MgBe2Te3 (Cc) / DFT (PBEsol) / volume 25.4 Å³/atom
tetradymite-type Bi2Te2Se (R-3m), +1.5% uniaxial strain along [1-100] / r²SCAN+D3(BJ) / volume 33.1 Å³/atom
Sr2CaZr3N6 (C2/m) / vdW-DF2 / volume 15.0 Å³/atom
AlSiCN (P3m1, No. 156), at a pressure of 4 GPa / PET-MAD-S 1.6 (machine-learned potential) / volume 10.2 Å³/atom
molybdenum phosphide (MoP) (P6<sub>3</sub>/mmc, No. 194) / DFT-LDA / volume 13.9 Å³/atom; vs observed: MoP (P-6m2): volume = 14.35 Å³/atom (diffraction)
Zr<sub>4</sub>Ti<sub>3</sub>NbGe<sub>4</sub> (I-42m, No. 121) / DFT (PBEsol) / volume 17.8 Å³/atom
Ag3AuO2 (R-3m) / DFT-LDA (remark: doubtful: it relaxed to a cell whose proportions differ from the given one's by over 8%) / volume 16.5 Å³/atom
AuPd (I41/amd) / WC / volume 15.9 Å³/atom
ordered Zr<sub>0.5</sub>Ti<sub>0.5</sub>PtSi (P-4m2, No. 115) / MS1 / volume 17.8 Å³/atom
InAl2NP2 (Imm2), -1.5% biaxial strain in the (001) plane / DFT (PBEsol) / volume 17.9 Å³/atom
Pb2Sn2HgTe5 (Cm) / DFT (PBEsol) / volume 31.7 Å³/atom
LaCoGe<sub>3</sub> (I4mm, No. 107) / mBEEF / volume 18.1 Å³/atom; vs observed: volume = 18.67 Å³/atom (diffraction)
Sc2ZnO4 (R3m) / r²SCAN-L / volume 12.3 Å³/atom
ordered BaZn<sub>2</sub>Al<sub>0.5</sub>Ga<sub>0.5</sub>Pb (Amm2, No. 38) / HSE06 hybrid DFT / volume 25.2 Å³/atom
Fe<sub>3</sub>PtPd<sub>2</sub> (Cmmm, No. 65) / r2SCAN meta-GGA / volume 13.8 Å³/atom
ordered In<sub>0.25</sub>Ga<sub>0.5</sub>Al<sub>0.25</sub>As (I-42m, No. 121) / HSE06 hybrid DFT / volume 24.2 Å³/atom
silica (SiO<sub>2</sub>) (Ima2, No. 46) / N12 (remark: doubtful) / volume 18.2 Å³/atom; vs observed: SiO2 (P3221): volume = 12.58 Å³/atom (298 K, diffraction)
Be2SnZn2Te5 (Imm2) / MACE-MPA-0 (machine-learned potential) / volume 29.2 Å³/atom
Ta<sub>2</sub>CN (P3m1, No. 156), biaxially strained by -2% in the (0001) plane / optPBE-vdW / volume 13.5 Å³/atom
PdNi<sub>2</sub>Al (P4/mmm, No. 123) / HSE06 hybrid DFT / volume 12.7 Å³/atom
CsIrTe<sub>2</sub> (R-3m, No. 166), +1.5% uniaxial deformation along [0001] / DFT (PBEsol) / volume 30.1 Å³/atom
Pt<sub>3</sub>Tl (Pm-3m, No. 221) / r²SCAN+SOC / volume 16.7 Å³/atom
Sr<sub>2</sub>HfSe<sub>4</sub> (I4/mmm, No. 139) / OFR2 / volume 28.7 Å³/atom
HfRhSi<sub>2</sub> (Pmn2<sub>1</sub>, No. 31) / HSE12s / volume 14.8 Å³/atom